Computed values

Crystal, Space group, Case, Functional, Remark, Result, experimental value
Gd3SbO3, "C2/m, No. 12", at 20 GPa, PBEsol, not the ground state, a-axis lattice constant 12.24 Å; lattice constant b 3.869 Å; cell length c 10.98 Å; ρ 9.631 g/cm3; mean nearest-neighbor separation 2.266 Å; minimum distance from Gd to its nearest neighbors 2.078 Å, "Gd3SbO3 (C2/m): a = 13.272, b = 3.897, c = 11.878 Å (293 K, X-ray diffraction, on the paper's own axes)"
Sc2Au2Zn3, "C2/m, No. 12", (100)-plane biaxial strain: -2.4%, r2SCAN, -, a-axis lattice constant 9.721 Å; lattice constant b 4.239 Å; cell length c 6.224 Å; ρ 9.350 g/cm3; mean nearest-neighbor separation 2.608 Å; minimum distance from Zn to its nearest neighbors 2.447 Å, -
HfTiNi2Si2, "R3m, No. 160", -, HSE06, -, a-axis lattice constant 3.976 Å; cell length c 19.54 Å; ρ 7.447 g/cm3; mean nearest-neighbor separation 2.386 Å; minimum distance from Ti to its nearest neighbors 2.367 Å; longest Ti–neighbour distance in the first coordination sphere 2.423 Å, -
Zr3Ni4Ge4, "Immm, No. 71", (001)-plane biaxial strain: +1.2%, r2SCAN, -, a-axis lattice constant 3.965 Å; lattice constant b 6.578 Å; cell length c 12.84 Å; ρ 7.923 g/cm3; mean nearest-neighbor separation 2.501 Å; minimum distance from Ge to its nearest neighbors 2.384 Å, -
Cd5ZnSe5Te, "Pmm2, No. 25", -, r2SCAN, -, a-axis lattice constant 4.321 Å; lattice constant b 4.341 Å; cell length c 18.44 Å; ρ 5.520 g/cm3; mean nearest-neighbor separation 2.632 Å, -
Ce2AsCl2I, "P4mm, No. 99", +3% [001] uniaxial strain, PBEsol, -, a-axis lattice constant 4.310 Å; cell length c 8.129 Å; ρ 6.081 g/cm3; mean nearest-neighbor separation 3.002 Å; minimum distance from Cl to its nearest neighbors 2.906 Å; longest Cl–neighbour distance in the first coordination sphere 3.048 Å, -
Ba5YC6, "C2/m, No. 12", at 3 GPa, PBEsol, -, a-axis lattice constant 6.657 Å; lattice constant b 11.82 Å; cell length c 6.869 Å; ρ 5.591 g/cm3; mean nearest-neighbor separation 2.550 Å; minimum distance from Ba to its nearest neighbors 2.708 Å, -
ordered Sn0.5625Si0.4375, "P3m1, No. 156", -, r2SCAN, -, a-axis lattice constant 4.275 Å; cell length c 28.39 Å; ρ 4.674 g/cm3; mean nearest-neighbor separation 2.582 Å; minimum distance from Si to its nearest neighbors 2.349 Å; longest Si–neighbour distance in the first coordination sphere 2.634 Å, -
MgV2O5, Cmcm, at 9 GPa, r2SCAN, -, a-axis lattice constant 3.637 Å; lattice constant b 9.673 Å; cell length c 10.68 Å; ρ 3.645 g/cm3; mean nearest-neighbor separation 1.782 Å; minimum distance from Mg to its nearest neighbors 1.966 Å, "MgV2O5 (Cmcm): a = 3.692 Å (X-ray diffraction, on the paper's own axes)"
Zr2PdSi2, "Immm, No. 71", at 4.5 GPa, r2SCAN, -, a-axis lattice constant 3.778 Å; lattice constant b 5.359 Å; cell length c 8.174 Å; ρ 6.924 g/cm3; mean nearest-neighbor separation 2.534 Å; minimum distance from Pd to its nearest neighbors 2.416 Å, -
Sc2Se3, "Fddd, No. 70", (001)-plane biaxial strain: +1%, HSE06, -, a-axis lattice constant 7.804 Å; lattice constant b 10.98 Å; cell length c 22.95 Å; ρ 4.412 g/cm3; mean nearest-neighbor separation 2.687 Å; minimum distance from Se to its nearest neighbors 2.686 Å, "Sc2Se3 (Fddd): a = 7.668, b = 10.846 Å (diffraction cell quoted from ICSD 651804, on the paper's own axes); unstrained Sc2Se3 (Sc2S3 type, orthorhombic, Fddd): density 4.55 g/cm³ (298 K)"
W3Pt, "Pm-3n, No. 223", -, r2SCAN, -, a-axis lattice constant 5.014 Å; ρ 19.67 g/cm3; mean nearest-neighbor separation 2.581 Å; minimum distance from Pt to its nearest neighbors 2.803 Å; longest Pt–neighbour distance in the first coordination sphere 2.803 Å, -
CrAg3Te4, "P-43m, No. 215", -, r2SCAN, -, a-axis lattice constant 6.451 Å; ρ 5.481 g/cm3; mean nearest-neighbor separation 2.668 Å, -
Ti4TaC5, "I4/m, No. 87", at 10 GPa, r2SCAN, -, a-axis lattice constant 6.812 Å; cell length c 4.312 Å; ρ 7.179 g/cm3; mean nearest-neighbor separation 2.138 Å; minimum distance from Ti to its nearest neighbors 2.133 Å; longest Ti–neighbour distance in the first coordination sphere 2.164 Å, -
W2Ir3Co3, P-6m2, -, PBEsol, -, a-axis lattice constant 5.352 Å; cell length c 4.184 Å; ρ 17.93 g/cm3; mean nearest-neighbor separation 2.595 Å; minimum distance from Ir to its nearest neighbors 2.597 Å; longest Ir–neighbour distance in the first coordination sphere 2.748 Å, -
Rb4HfSe4, I-42m, +1.5% biaxial strain in the (001) plane, HSE06, -, a-axis lattice constant 8.236 Å; ρ 2.962 g/cm3; mean nearest-neighbor separation 2.894 Å; minimum distance from Hf to its nearest neighbors 2.521 Å; longest Hf–neighbour distance in the first coordination sphere 2.521 Å; out-of-plane strain normal to (001) -0.680 %, -
IrPt4Ag3, "P3m1, No. 156", -, PBEsol, -, a-axis lattice constant 2.756 Å; cell length c 18.75 Å; ρ 17.45 g/cm3; mean nearest-neighbor separation 2.748 Å; minimum distance from Ag to its nearest neighbors 2.756 Å; longest Ag–neighbour distance in the first coordination sphere 2.889 Å, -
VNO2F6, "Cmmm, No. 65", at 0.5 GPa, HSE06+D3, -, a-axis lattice constant 6.923 Å; lattice constant b 6.721 Å; cell length c 5.439 Å; ρ 2.768 g/cm3; mean nearest-neighbor separation 1.577 Å; minimum distance from N to its nearest neighbors 1.121 Å, -
Cr3C2, "Cmcm, No. 63", (001)-plane biaxial strain: +3%, r2SCAN, -, a-axis lattice constant 2.896 Å; lattice constant b 9.446 Å; cell length c 6.688 Å; ρ 6.535 g/cm3; mean nearest-neighbor separation 1.974 Å; minimum distance from Cr to its nearest neighbors 1.934 Å, "unstrained Cr3C2 (D5_10 type, Pnma): density 6.7 g/cm³ (X-ray)"
WO3, "P2_1/c, No. 14", -, r2SCAN, -, a-axis lattice constant 5.300 Å; cell length c 7.720 Å; ρ 7.228 g/cm3; conventional-cell β 91.48 degrees, "WO3 (triclinic, P-1): density 7.16 g/cm³"
alpha-Zn3P2, "P4_2/nmc, No. 137", -, r2SCAN, -, a-axis lattice constant 8.034 Å; cell length c 11.32 Å; ρ 4.694 g/cm3; mean nearest-neighbor separation 2.342 Å; minimum distance from Zn to its nearest neighbors 2.314 Å; longest Zn–neighbour distance in the first coordination sphere 2.588 Å, "a = 8.11, c = 11.47 Å (Zn3P2 type), density 4.54 g/cm³ (tetragonal, calculated from unit cell)"
SrPdMnGe2, "I-4m2, No. 119", -, PBEsol, -, a-axis lattice constant 4.256 Å; cell length c 10.52 Å; ρ 6.870 g/cm3; mean nearest-neighbor separation 2.651 Å, -
IrMoO5, "Amm2, No. 38", -, r2SCAN, -, a-axis lattice constant 3.761 Å; lattice constant b 3.922 Å; cell length c 12.39 Å; ρ 6.690 g/cm3; mean nearest-neighbor separation 1.885 Å; minimum distance from O to its nearest neighbors 1.769 Å, -
TaCoSi, Pnma, -, r2SCAN, -, a-axis lattice constant 6.183 Å; lattice constant b 3.631 Å; cell length c 6.976 Å; ρ 11.36 g/cm3; mean nearest-neighbor separation 2.384 Å; smallest separation between any cobalt atom and another atom 2.272 Å, -
PbSnS2, "P2_1/m, No. 11", -, r2SCAN+rVV10, -, a-axis lattice constant 6.262 Å; lattice constant b 4.126 Å; cell length c 8.333 Å; ρ 6.481 g/cm3; mean nearest-neighbor separation 2.645 Å; conventional-cell β 111.8 degrees, "PbSnS2 (teallite, Pnma): density 6.5 g/cm³ (298 K, X-ray cell volume)"
TiAlRu, "Pmma, No. 51", -, r2SCAN, -, a-axis lattice constant 12.19 Å; lattice constant b 3.853 Å; cell length c 7.667 Å; ρ 6.487 g/cm3; mean nearest-neighbor separation 2.596 Å, -
Au7In2Ga2, "C2/m, No. 12", at 15 GPa, PBEsol, -, a-axis lattice constant 9.443 Å; lattice constant b 9.270 Å; cell length c 4.813 Å; ρ 15.81 g/cm3; mean nearest-neighbor separation 2.623 Å; minimum distance from Au to its nearest neighbors 2.518 Å, -
NbSe2Cl2, -, "ultrathin sheet, uniaxially strained in-plane by +1%, normal to a shortest lattice vector", HSE06, -, a-axis lattice constant 6.345 Å; lattice constant b 11.50 Å; mean nearest-neighbor separation 2.463 Å; geometric thickness (center to center of the outermost atoms) 4.321 Å; minimum distance from Nb to its nearest neighbors 2.593 Å; longest Nb–neighbour distance in the first coordination sphere 2.951 Å, -
Pb3Sn3S4Se2, "P3m1, No. 156", -2% [11-20] uniaxial strain, r2SCAN, "doubtful: the cells may differ in a second way, such as a distortion that only some of them made, so their differences needn't come from the stated change", a-axis lattice constant 4.264 Å; cell length c 20.84 Å; ρ 6.546 g/cm3; mean nearest-neighbor separation 2.829 Å; minimum distance from Pb to its nearest neighbors 2.856 Å; longest Pb–neighbour distance in the first coordination sphere 3.134 Å, -
Ti3Ga4, "Immm, No. 71", +1% [100] uniaxial strain, r2SCAN, -, a-axis lattice constant 3.101 Å; lattice constant b 4.056 Å; cell length c 17.59 Å; ρ 6.341 g/cm3; mean nearest-neighbor separation 2.554 Å; minimum distance from Ga to its nearest neighbors 2.403 Å, -
TiMnTe8, "P422, No. 89", -, r2SCAN, -, a-axis lattice constant 6.474 Å; cell length c 7.419 Å; ρ 6.000 g/cm3; mean nearest-neighbor separation 2.900 Å, -
Ta4FeP, P4/mcc, +1.2% biaxial strain in the (001) plane, r2SCAN, -, a-axis lattice constant 6.149 Å; cell length c 5.028 Å; ρ 14.16 g/cm3; mean nearest-neighbor separation 2.550 Å; minimum distance from Ta to its nearest neighbors 2.569 Å; longest Ta–neighbour distance in the first coordination sphere 3.341 Å, "unstrained Ta4FeP (Nb4CoSi type, P4/mcc): a = 6.101, c = 5.006 Å (X-ray diffraction), density 14.45 g/cm³ (X-ray density, X-ray diffraction)"